DFT-HSE06 gives a (110)-oriented surface of Nb₄VRu intermetallic (P4/mmm) (11.2-Å-thick slab) a computed bandgap of 0.00 eV.
DFT-HSE06 predicts that the (111) surface of AuAg3In8 (Pm-3m) (11.4 Å film) has a computed bandgap of 0.00 eV.
DFT-HSE06 gives Ta6C5 (C2/m) a computed bandgap of 0.00 eV.
DFT-r2SCAN predicts that TiIr₄Al₅ intermetallic (P4/mmm) has a computed bandgap of 0.00 eV.
DFT-r2SCAN gives a (112̄0)-oriented surface of potassium copper telluride (KCuTe) (P6̄m2) (15.4-Å-thick slab) a computed bandgap of 1.34 eV.
vdW-DF3-opt1 predicts that a (100)-oriented surface of cobalt phosphosulfide (CoPS) (P2₁/c) (10.7-Å-thick slab) has a computed bandgap of 0.42 eV. In experiments on bulk CoPS (pyrite-type derivative, tetragonal), the band gap is 0.4 eV (298 K).
r²SCAN+D3(BJ)-ATM predicts that a (112̄0)-oriented surface of yttrium copper silicide (YCuSi) (P6₃/mmc) (8.2-Å-thick slab) has a computed bandgap of 0.00 eV.
HISS predicts that a slab model of the (0001) surface of Ir₂In₃ intermetallic (roughly 11 Å in thickness, outermost In sites occupied by Ga) has a computed bandgap of 0.00 eV.
HSE06+D3(BJ) predicts that a free-standing 2D crystal of niobium tungsten molybdenum sulfide (NbW₂Mo₂S₁₀) (Cm) (2-layer stack) has a computed bandgap of 0.00 eV.
HSE03 predicts that a sheet of HfVS2Te2 has a computed bandgap of 0.00 eV.
vdW-DF3-opt2 gives the (10-10) surface of Ni3Cu5In4 (P-3m1) (7.4 Å film) a computed bandgap of 0.00 eV.
r²SCAN+rVV10 predicts that a sheet of TiMnSe4 (C2/m) (1 layer) has a computed bandgap of 0.00 eV.
DFT (LDA) predicts that the Pt₃S₂Se₂Te₂(010) surface (Cm) (7.7-Å-thick slab) has a computed bandgap of 0.00 eV.
DFT-HSE06 gives the (100) surface of InGa4As2Sb3 (I-4m2) (4.3 Å film) a computed bandgap of 1.14 eV.
HISS predicts that the (10-10) surface of InBiO2 (P63/mmc) (5.8 Å film) has a computed bandgap of 0.00 eV.
DFT-HSE06 gives Ba₂Au₆ZnGa intermetallic (R3̄m) a computed bandgap of 0.00 eV.
DFT-HSE06 gives a (100) film of Sc2ZrIn (about 13 Å thick ({110} on the underlying tetragonal axes), with Li for the outermost Sc) a computed bandgap of 0.00 eV.
DFT-PBEsol predicts that a (100)-oriented surface of Hf₂Zn intermetallic (I4/mmm) (9.6-Å-thick slab) has a computed bandgap of 0.00 eV.
DFT-PBEsol predicts that the (11-20) surface of ScMoC2 (P63/mmc) (7.8 Å film) has a computed bandgap of 0.00 eV.
DFT-r2SCAN predicts that the Al₄PAs₂Sb(100) surface (I4̄2m) (14.4-Å-thick slab) has a computed bandgap of 0.51 eV.
DFT-PBEsol gives BaNiCu₂ intermetallic (R3̄m) a computed bandgap of 0.00 eV.
HSE03 predicts that barium lithium bismuth telluride (BaLiBiTe₃) (P2₁/m) has a computed bandgap of 1.61 eV.
DFT-PBEsol predicts that a (110)-oriented surface of ScAg₈Zn₂ intermetallic (C2/m) (4.0-Å-thick slab) has a computed bandgap of 0.00 eV.
GFN1-xTB (tight binding) predicts that niobium selenide (Nb₂Se) (P4/nmm) (remark: doubtful: it relaxed to a cell whose proportions differ from the given one's by over 8%) has a computed bandgap of 0.00 eV.
HISS gives a free-standing 2D crystal of WSSe (Pm) (4-layer stack) a computed bandgap of 1.66 eV. When WSSe (P3m1) is measured, the optical gap is 1.84 eV (film, 1 layer, photoluminescence band centre).
DFT-r2SCAN gives the (100) surface of SrAu2P (I-4m2) (6.5 Å film) a computed bandgap of 0.00 eV.
TASK predicts that zinc mercury sulfide (Zn₂HgS₃) (P1) has a computed bandgap of 1.75 eV.
DFT-HSE06 predicts that a slab model of the (0001) surface of Fe₂Co₃ intermetallic (thickness ≈ 8 Å, indexed as {111} in the underlying cubic cell) has a computed bandgap of 0.00 eV.
DFT-r2SCAN gives CuAg₂AsS₄ (C2) a computed bandgap of 0.62 eV.
DFT (LDA) predicts that the (110) surface of Ti4Ga5Sn (P4/m) (17.9 Å film) has a computed bandgap of 0.00 eV.
r²SCAN+rVV10 predicts that the (10-10) surface of Sc3FeGa3Sn2 (P-62m) (18.0 Å film) has a computed bandgap of 0.00 eV.
DFT-PBEsol predicts that the (10-10) surface of Sr6RhGa2 (P-62m) (7.6 Å film) has a computed bandgap of 0.00 eV.